First-principles data

monoclinic Nb$_2$Sn$_2$O$_7$ [C2/m]
functional: LDA
cell volume per atom: 13.3 Å³/atom

Gd6UO12 [R-3]
functional: MACE-MPA-0 (machine-learned potential)
cell volume per atom: 14.9 Å³/atom

orthorhombic GaIn$_2$P$_2$As [Immm], at 5 GPa
functional: PET-OMat-S (machine-learned potential)
cell volume per atom: 19.3 Å³/atom

tetragonal TaPb$_2$LaO$_6$ [I4/m], at 6 GPa
functional: PBEsol
cell volume per atom: 14.6 Å³/atom

tetragonal Pd$_6$MnZn [P4/mmm]
functional: PBEsol
cell volume per atom: 14.2 Å³/atom

monoclinic SbAs$_3$Te$_6$ [P2$_1$/m]
functional: HSE06
cell volume per atom: 32.2 Å³/atom

monoclinic Ni$_8$Pt$_2$Mn [C2/m]
functional: PBEsol
cell volume per atom: 11.5 Å³/atom

trigonal CuMg$_2$ [P$\bar{3}$m1]
functional: PBEsol
cell volume per atom: 18.3 Å³/atom
measured: CuMg2 (Fddd): volume 18.22 Å³/atom (diffraction)

monoclinic Ni$_2$Pt$_5$Co$_2$Pd [P2/m]
functional: PBEsol
cell volume per atom: 13.3 Å³/atom

tetragonal In$_2$Sr$_3$O$_6$ [I4/mmm]
functional: r2SCAN
cell volume per atom: 15.8 Å³/atom

Cu2TlAlSe4 [Fmm2]
functional: r2SCAN
cell volume per atom: 23.6 Å³/atom

cubic Ce$_3$GeN [Pm$\bar{3}$m]
functional: r2SCAN
remark: doubtful
cell volume per atom: 22.8 Å³/atom